DFT results

Compound	Symmetry	System	Theory	Remark	Result	measured
wurtzite LiBr	P63mc, hexagonal	at p = 1.5 GPa	optB88-vdW	-	average volume per atom 24 Å3/atom	LiBr (Fm-3m) at ambient pressure: volume 20.81 Å³/atom (diffraction)
CaNiF6	R-3, rhombohedral	-	HSE12s	doubtful	hole eff. mass (directional harmonic avg.) 6.864 m_0	-